DFT results

With WC, we obtain for the TiIrSi<sub>2</sub> (001) surface (P2<sub>1</sub>/m) (film 6.0 angstroms in thickness) a work function Φ of 4.92 eV. Calculations on the (001) surface of CoAl5 (P2/m) (13.0 Å film) with DFT (PBEsol) yield a work function Φ of 4.15 eV. With DFT (PBE), we obtain for a (100) film of PdNiGeSi (about 8 Å thick (on the ordered crystal's own axes), with Pt for the outermost Ge) a work function Φ of 4.83 eV. Calculations on the ReRu<sub>3</sub> (0001) surface (P6<sub>3</sub>/mmc) (film 8.7 angstroms in thickness) with DFT (PBE) yield a work function Φ of 4.93 eV. With PBE+D3(BJ), we obtain for a free-standing 2D crystal of orthorhombic WTe<sub>2</sub> (1-layer-thick film) a work function Φ of 4.36 eV. In experiments on WTe2 (Pmn21), the work function is 4.9 eV ((001) face, laser ARPES). With r2SCAN meta-GGA, we obtain for the TaNbAsP (010) surface (Imm2) (film 6.8 angstroms in thickness) a work function Φ of 4.75 eV. With DFT (PBEsol), we obtain for the (010) surface of AuCuSn2 (Imm2) (15.7 Å film) a work function Φ of 4.53 eV. With DFT (PBEsol), we obtain for the ordered W<sub>0.5</sub>Mo<sub>0.5</sub>Si<sub>2</sub> (110) surface (Cmme) (film 3.9 angstroms in thickness) a work function Φ of 5.06 eV. Calculations on the ordered PtGe<sub>0.5</sub>Si<sub>0.5</sub> (100) surface (Pmn2<sub>1</sub>) (film 7.3 angstroms in thickness) with DFT-LDA yield a work function Φ of 5.05 eV. Calculations on the Hf<sub>2</sub>TiN<sub>3</sub> (10-10) surface (P-3m1) (film 8.1 angstroms in thickness) with DFT (PBE) yield a work function Φ of 4.03 eV. With r2SCAN meta-GGA, we obtain for the simple cubic Ge (111) surface (film 7.7 angstroms in thickness) a work function Φ of 4.80 eV. In the lab, Ge (Fd-3m) shows a work function of 4.8 eV (single crystal, (111) face, p-type). Calculations on a (001) film of AuNiSn (about 12 Å thick) with DFT (PBEsol) yield a work function Φ of 4.51 eV. With DFT-LDA, we obtain for the (11-20) surface of WC-type NbN (P-6m2) (8.9 Å film) a work function Φ of 4.34 eV. Experimentally, NbN (phase not stated) has a work function of 3.92 eV. With DFT (PBE), we obtain for the (001) surface of HfNi4As2 (P42/mnm) (3.8 Å film) a work function Φ of 4.57 eV. With DFT (PBEsol), we obtain for the PtNi<sub>3</sub> (100) surface (C2/m) (film 4.2 angstroms in thickness) a work function Φ of 5.29 eV. With DFT (PBEsol), we obtain for the IrPd<sub>2</sub>NiSi<sub>2</sub> (11-20) surface (P3m1) (film 5.9 angstroms in thickness) a work function Φ of 4.89 eV. With AM05, we obtain for the Th2S3-type Ti<sub>2</sub>O<sub>3</sub> (001) surface (film 4.1 angstroms in thickness) a work function Φ of 3.45 eV. Measurements on Ti2O3 (R-3c) find a work function of 3.9 eV (single crystal, (10-12) face, UHV cleaved). Calculations on the NiZnS<sub>4</sub> (010) surface (P2<sub>1</sub>/c) (film 8.6 angstroms in thickness) with r2SCAN meta-GGA yield a work function Φ of 4.92 eV. With DFT (PBE), we obtain for an As<sub>S</sub> center in a sheet of HfSSe (1/12 substitution) a work function Φ of 5.91 eV. Calculations on the Fe<sub>6</sub>AlAsN<sub>2</sub> (100) surface (I-42m) (film 5.2 angstroms in thickness) with DFT (PBEsol) yield a work function Φ of 4.18 eV. Calculations on a sheet of SnGeSe4 (P2/m) (2 layers) with DFT-LDA yield a work function Φ of 5.92 eV. With DFT (PBEsol), we obtain for the TiVO<sub>4</sub> (010) surface (Cmmm) (film 9.8 angstroms in thickness) a work function Φ of 5.28 eV. With DFT (PBEsol), we obtain for the (11-20) surface of Ni2SSe (P-6m2) (7.0 Å film) a work function Φ of 4.84 eV. With RPBE, we obtain for the Hf<sub>2</sub>PtCu (110) surface (P4/mmm) (film 4.7 angstroms in thickness) a work function Φ of 3.87 eV.